How well do first-principles methods describe CeAgGe (P63mc)?

Lattice constant a. Measurements give 4.544 Å (diffraction). Calculations give 4.498 Å with PBEsol.

Volume. Experiment gives 22.98 Å³/atom (diffraction). Calculations give 23.4 Å³/atom with HSE06, 22.83 Å³/atom with MACE-MPA-0 (machine-learned potential), 23.05 Å³/atom with PET-OMat-S (machine-learned potential), 23.15 Å³/atom with r2SCAN, 23.41 Å³/atom with HISS, 22.2 Å³/atom with rev-vdW-DF2 and 21.56 Å³/atom with PBEsol.

Lattice constant c. In the lab it is 7.711 Å (diffraction). Calculations give 7.365 Å with PBEsol.